Simulation summary

With MACE-MPA-0 (machine-learned potential), we obtain for HfSi2Ge3 in I-4m2 (remark: doubtful: it relaxed to a cell whose proportions differ from the given one's by over 8%) an isotropic shear modulus μ (Hill approximation) of 9.99 GPa, a polycrystalline Young's modulus (Hill) of 28.41 GPa, a single-crystal elastic constant C11 of 82.12 GPa, a single-crystal elastic constant C12 of 33.85 GPa, a single-crystal elastic constant C13 of 58.15 GPa and a single-crystal elastic constant C33 of 111.3 GPa.
With PET-OMAD-S (machine-learned potential), we obtain for Zn2HgCdSe4 in P3m1, No. 156 an isotropic shear modulus μ (Hill approximation) of 19.05 GPa, a polycrystalline Young's modulus (Hill) of 51.25 GPa, a single-crystal elastic constant C11 of 77.34 GPa, a single-crystal elastic constant C12 of 42.69 GPa, a single-crystal elastic constant C13 of 39.00 GPa and a single-crystal elastic constant C33 of 102.4 GPa.
Calculations on ZrSiC2 in P3m1 with PET-OMAD-S (machine-learned potential) yield an isotropic shear modulus μ (Hill approximation) of 48.67 GPa, a polycrystalline Young's modulus (Hill) of 132.8 GPa, a single-crystal elastic constant C11 of 282.1 GPa, a single-crystal elastic constant C12 of 93.24 GPa, a single-crystal elastic constant C13 of 91.97 GPa and a single-crystal elastic constant C33 of 349.1 GPa.
With PET-MAD-S 1.6 (machine-learned potential), we obtain for rock-salt LaP in Fm-3m, No. 225 an isotropic shear modulus μ (Hill approximation) of 48.48 GPa, a polycrystalline Young's modulus (Hill) of 120.5 GPa, a single-crystal elastic constant C11 of 182.8 GPa, a single-crystal elastic constant C12 of 25.72 GPa, a single-crystal elastic constant C44 of 34.74 GPa and a Poisson's ratio (Hill) of 0.243.
With PET-OMat-S (machine-learned potential), we obtain for Pt3Ag in Pm-3m, No. 221 (in the CuPt3 lattice) an isotropic shear modulus μ (Hill approximation) of 86.19 GPa, a polycrystalline Young's modulus (Hill) of 235.8 GPa, a single-crystal elastic constant C11 of 360.0 GPa, a single-crystal elastic constant C12 of 265.7 GPa and a single-crystal elastic constant C44 of 129.0 GPa.
With GFN1-xTB (tight binding), we obtain for α-Sn in Fd-3m, No. 227 an isotropic shear modulus μ (Hill approximation) of 17.86 GPa, a polycrystalline Young's modulus (Hill) of 48.66 GPa, a single-crystal elastic constant C11 of 74.51 GPa, a single-crystal elastic constant C12 of 50.90 GPa, a single-crystal elastic constant C44 of 23.57 GPa and a Poisson's ratio (Hill) of 0.362. Measurements on it find a C11 of 69 GPa (cubic, single crystal), a C12 of 33 GPa (inelastic neutron scattering data) and a C44 of 36.2 GPa (gray tin). Measurements on Sn (I41/amd) find a Poisson's ratio of 0.33 (293 K, annealed). Measurements on Sn (tetragonal, I41/amd) find a shear modulus of 18.4 GPa. Measurements on Sn (β (tetragonal), I41/amd) find a Young's modulus of 44 GPa.
Calculations on NbTaAgLiO6 in R3, No. 146 with SevenNet-0 (machine-learned potential) yield an isotropic shear modulus μ (Hill approximation) of 38.39 GPa, a polycrystalline Young's modulus (Hill) of 102.3 GPa, a single-crystal elastic constant C11 of 162.9 GPa, a single-crystal elastic constant C12 of 70.49 GPa, a single-crystal elastic constant C13 of 66.98 GPa and a single-crystal elastic constant C33 of 179.5 GPa.
With r2SCAN, we obtain for cubic perovskite ScLaO3 in Pm-3m an isotropic shear modulus μ (Hill approximation) of 97.07 GPa, a polycrystalline Young's modulus (Hill) of 245.0 GPa, a single-crystal elastic constant C11 of 349.5 GPa, a single-crystal elastic constant C12 of 82.70 GPa and a single-crystal elastic constant C44 of 78.31 GPa.
Calculations on AlGaAsSb in P3m1, No. 156 with optB88-vdW yield an isotropic shear modulus μ (Hill approximation) of 33.31 GPa, a polycrystalline Young's modulus (Hill) of 82.81 GPa, a single-crystal elastic constant C11 of 103.6 GPa, a single-crystal elastic constant C12 of 34.09 GPa, a single-crystal elastic constant C13 of 22.25 GPa and a single-crystal elastic constant C33 of 119.1 GPa.
With PET-OMat-S (machine-learned potential), we obtain for AlIn5P6 in P3m1, No. 156 an isotropic shear modulus μ (Hill approximation) of 32.93 GPa, a polycrystalline Young's modulus (Hill) of 83.82 GPa, a single-crystal elastic constant C11 of 110.9 GPa, a single-crystal elastic constant C12 of 39.87 GPa, a single-crystal elastic constant C13 of 32.03 GPa and a single-crystal elastic constant C33 of 123.5 GPa.
Calculations on Al2AsSb in R3m, No. 160 with PET-OMat-S (machine-learned potential) yield an isotropic shear modulus μ (Hill approximation) of 32.03 GPa, a polycrystalline Young's modulus (Hill) of 80.85 GPa, a single-crystal elastic constant C11 of 103.7 GPa, a single-crystal elastic constant C12 of 34.56 GPa, a single-crystal elastic constant C13 of 29.88 GPa and a single-crystal elastic constant C33 of 114.4 GPa.
With MACE-MPA-0+D3(BJ) (machine-learned potential), we obtain for Al5P2As3 in R3m, No. 160 an isotropic shear modulus μ (Hill approximation) of 37.36 GPa, a polycrystalline Young's modulus (Hill) of 98.86 GPa, a single-crystal elastic constant C11 of 151.5 GPa, a single-crystal elastic constant C12 of 67.65 GPa, a single-crystal elastic constant C13 of 58.43 GPa and a single-crystal elastic constant C33 of 166.7 GPa.
With rigid-ion Morse (force field), we obtain for SnGeO4 in P-42_1m, No. 113 an isotropic shear modulus μ (Hill approximation) of 139.3 GPa, a polycrystalline Young's modulus (Hill) of 351.0 GPa, a single-crystal elastic constant C11 of 366.3 GPa, a single-crystal elastic constant C12 of 189.1 GPa, a single-crystal elastic constant C13 of 147.4 GPa and a single-crystal elastic constant C33 of 504.8 GPa.
With PBEsol, we obtain for Sr2CaF6 in Immm an isotropic shear modulus μ (Hill approximation) of 35.49 GPa and a polycrystalline Young's modulus (Hill) of 92.26 GPa.
Calculations on YSc2N3 in C2/m with PBE yield an isotropic shear modulus μ (Hill approximation) of 136.5 GPa and a polycrystalline Young's modulus (Hill) of 327.4 GPa.
With LDA, we obtain for cubic perovskite PbRbBr3 an isotropic shear modulus μ (Hill approximation) of 9.18 GPa, a polycrystalline Young's modulus (Hill) of 24.49 GPa, a single-crystal elastic constant C11 of 60.50 GPa, a single-crystal elastic constant C12 of 6.50 GPa and a single-crystal elastic constant C44 of 3.55 GPa.
Calculations on Pd in Fm-3m, No. 225 with GFN1-xTB (tight binding) yield an isotropic shear modulus μ (Hill approximation) of 12.65 GPa, a polycrystalline Young's modulus (Hill) of 36.92 GPa, a single-crystal elastic constant C11 of 154.9 GPa, a single-crystal elastic constant C12 of 147.1 GPa and a single-crystal elastic constant C44 of 26.30 GPa. In the lab, it shows a shear modulus of 43.44 GPa (fcc (A1)), a Young's modulus of 117 GPa (cold worked), a C11 of 227.1 GPa (cubic, single crystal), a C12 of 173 GPa (single crystal, 298 K) and a C44 of 71.1 GPa (single crystal).
With SevenNet-0 (machine-learned potential), we obtain for AlGaIn2Se6 in P-6m2, No. 187 an isotropic shear modulus μ (Hill approximation) of 6.03 GPa, a polycrystalline Young's modulus (Hill) of 17.44 GPa, a single-crystal elastic constant C11 of 63.13 GPa, a single-crystal elastic constant C12 of 62.53 GPa, a single-crystal elastic constant C13 of 39.85 GPa and a single-crystal elastic constant C33 of 77.37 GPa.
Calculations on Cu2AgPt in P2/m, No. 10 with SevenNet-0 (machine-learned potential) yield an isotropic shear modulus μ (Hill approximation) of 42.88 GPa, a polycrystalline Young's modulus (Hill) of 117.3 GPa, a Poisson's ratio (Hill) of 0.368, a longitudinal sound velocity vl (polycrystalline) of 4.087 km/s, a shear sound speed (polycrystalline) of 1.867 km/s and a Debye temperature from elastic constants of 256.8 K.
With GFN1-xTB (tight binding), we obtain for wurtzite InP an isotropic shear modulus μ (Hill approximation) of 25.52 GPa, a polycrystalline Young's modulus (Hill) of 68.03 GPa, a single-crystal elastic constant C11 of 103.5 GPa, a single-crystal elastic constant C12 of 52.02 GPa, a single-crystal elastic constant C13 of 43.26 GPa and a single-crystal elastic constant C33 of 126.8 GPa. In the lab, InP (zincblende, F-43m) shows a shear modulus of 36.5 GPa (isotropic polycrystal average) and a Young's modulus of 92 GPa (single crystal, 300 K, any direction within (111) plane, derived from measured elastic constants, ultrasound velocity).
With PBEsol, we obtain for K2TaNbO6 in Fm-3m an isotropic shear modulus μ (Hill approximation) of 123.8 GPa, a polycrystalline Young's modulus (Hill) of 307.1 GPa, an energy relative to the Amm2 phase of 0.71 meV atom⁻¹, a Poisson's ratio (Hill) of 0.240 and a longitudinal sound velocity vl (polycrystalline) of 7.857 km/s.
With PET-OMat-S (machine-learned potential), we obtain for FeNbN2 in P-4m2, No. 115 an isotropic shear modulus μ (Hill approximation) of 24.17 GPa, a polycrystalline Young's modulus (Hill) of 66.49 GPa, a single-crystal elastic constant C11 of 131.6 GPa, a single-crystal elastic constant C12 of 37.95 GPa, a single-crystal elastic constant C13 of 81.45 GPa and a single-crystal elastic constant C33 of 176.9 GPa.
Calculations on wurtzite CdSe in P6_3mc, No. 186 with PBEsol+D3(BJ) yield an isotropic shear modulus μ (Hill approximation) of 13.36 GPa, a polycrystalline Young's modulus (Hill) of 37.44 GPa, a single-crystal elastic constant C11 of 80.85 GPa, a single-crystal elastic constant C12 of 57.95 GPa and a single-crystal elastic constant C13 of 48.99 GPa. When it is measured, the shear modulus is 15 GPa (polycrystal, 298 K), the Young's modulus is 41 GPa (polycrystal, 298 K), the C11 is 70.46 GPa (hexagonal, single crystal, 298 K), the C12 is 45.2 GPa and the C13 is 39.3 GPa (at room temperature, on a single crystal).
Calculations on Mg4CdS4Te in R3m, No. 160 with MACE-MPA-0 (machine-learned potential) yield an isotropic shear modulus μ (Hill approximation) of 14.92 GPa, a polycrystalline Young's modulus (Hill) of 40.49 GPa, a single-crystal elastic constant C11 of 68.05 GPa, a single-crystal elastic constant C12 of 38.24 GPa, a single-crystal elastic constant C13 of 32.99 GPa and a single-crystal elastic constant C33 of 79.68 GPa.
With LDA, we obtain for hawleyite (CdS) an isotropic shear modulus μ (Hill approximation) of 18.35 GPa, a polycrystalline Young's modulus (Hill) of 50.51 GPa, a single-crystal elastic constant C11 of 81.50 GPa, a single-crystal elastic constant C12 of 61.53 GPa and a single-crystal elastic constant C44 of 27.54 GPa. In the lab, CdS (P63mc) shows a Young's modulus of 45 GPa. In the lab, CdS (hexagonal, P63mc) shows a shear modulus of 15 GPa (polycrystal, 293 K).
Calculations on wurtzite InAs in P6_3mc, No. 186 with PBE+D3(BJ) (remark: doubtful) yield an isotropic shear modulus μ (Hill approximation) of 23.07 GPa, a polycrystalline Young's modulus (Hill) of 60.53 GPa, a single-crystal elastic constant C11 of 85.98 GPa, a single-crystal elastic constant C12 of 43.93 GPa, a single-crystal elastic constant C13 of 29.28 GPa and a single-crystal elastic constant C33 of 106.3 GPa. When InAs (F-43m) is measured, the shear modulus is 30.5 GPa (isotropic average) and the Young's modulus is 74 GPa.
With SevenNet-0 (machine-learned potential), we obtain for VMnAs2Br2 in Pm, No. 6 (remark: doubtful: it relaxed to a cell whose proportions differ from the given one's by over 8%) an isotropic shear modulus μ (Hill approximation) of 23.74 GPa and a polycrystalline Young's modulus (Hill) of 58.86 GPa.
With PET-OMAD-S (machine-learned potential), we obtain for Au3Li in Pm-3m an isotropic shear modulus μ (Hill approximation) of 41.64 GPa, a polycrystalline Young's modulus (Hill) of 111.9 GPa, a single-crystal elastic constant C11 of 161.9 GPa, a single-crystal elastic constant C12 of 98.61 GPa, a single-crystal elastic constant C44 of 50.06 GPa and a Poisson's ratio (Hill) of 0.344.
Calculations on IrPt2TiSi4 in Pm, No. 6 with MACE-MPA-0 (machine-learned potential) yield an isotropic shear modulus μ (Hill approximation) of 63.83 GPa, a polycrystalline Young's modulus (Hill) of 170.6 GPa, a Poisson's ratio (Hill) of 0.337, a longitudinal sound velocity vl (polycrystalline) of 5.038 km/s, a shear sound speed (polycrystalline) of 2.501 km/s and a Debye temperature from elastic constants of 338.0 K.
With PET-OMat-S (machine-learned potential), we obtain for Ru3Ga in Fm-3m an isotropic shear modulus μ (Hill approximation) of 56.46 GPa, a polycrystalline Young's modulus (Hill) of 156.7 GPa, a single-crystal elastic constant C11 of 260.0 GPa, a single-crystal elastic constant C12 of 217.9 GPa, a single-crystal elastic constant C44 of 106.6 GPa and a Poisson's ratio (Hill) of 0.387.
With GFN1-xTB (tight binding), we obtain for SnSi5Ge6 in P3m1, No. 156 an isotropic shear modulus μ (Hill approximation) of 33.57 GPa, a polycrystalline Young's modulus (Hill) of 87.17 GPa, a single-crystal elastic constant C11 of 120.0 GPa, a single-crystal elastic constant C12 of 49.67 GPa, a single-crystal elastic constant C13 of 43.71 GPa and a single-crystal elastic constant C33 of 134.9 GPa.
Calculations on Sr3Zr2SnO9 in P4/mmm with rigid-ion Morse (force field) yield an isotropic shear modulus μ (Hill approximation) of 98.62 GPa, a polycrystalline Young's modulus (Hill) of 248.6 GPa, a single-crystal elastic constant C11 of 367.2 GPa, a single-crystal elastic constant C12 of 76.13 GPa, a single-crystal elastic constant C13 of 77.44 GPa and a single-crystal elastic constant C33 of 358.1 GPa.